Calculated properties

At the DFT-r2SCAN level, Ti2HfO5 [Cm, #8] (+1.2% biaxial strain in the (001) plane) shows a mean atomic volume of 11.9 A^3/atom.
At the Stillinger-Weber (force field) level, ordered ZnS0.75Se0.25 [P3m1, #156] (+1% biaxial strain in the (0001) plane) shows a mean atomic volume of 20.8 A^3/atom.
At the r²SCAN+D3(BJ) level, orthorhombic SiSe2 [Ibam, #72] (+0.5% biaxial strain in the (100) plane) shows a mean atomic volume of 28.2 A^3/atom. Measurements on unstrained SiSe2 (Ibam) find a volume of 28.25 Å³/atom (diffraction).
At the PET-OMAD-S (machine-learned potential) level, AgCuCl2 [R3m, #160] (at 3 GPa) shows a mean atomic volume of 19.8 A^3/atom.
At the DFT-PBE level, Mo2N [R-3m, #166] shows a mean atomic volume of 12.2 A^3/atom. In the lab, Mo2N (I41/amd) shows a volume of 11.76 Å³/atom (diffraction).
According to DFT-PBEsol, P2Se5 [Fdd2, #43] (-1.2% biaxial strain in the (100) plane) has a mean atomic volume of 27.3 A^3/atom. Experimentally, unstrained P2Se5 (P21/c) has a volume of 26.97 Å³/atom (295 K, diffraction).
At the PBE+D3(BJ) level, Cu2WS2Se2 [Fmm2, #42] (+0.8% uniaxial strain along [010]) shows a mean atomic volume of 21.7 A^3/atom.
At the PET-OMat-S+D3(BJ) (machine-learned potential) level, rutile GeO2 [P42/mnm] (+1.6% biaxial strain in the (001) plane) shows a mean atomic volume of 9.8 A^3/atom. Experiment gives unstrained GeO2 (P42/mnm) a volume of 9.26 Å³/atom (diffraction).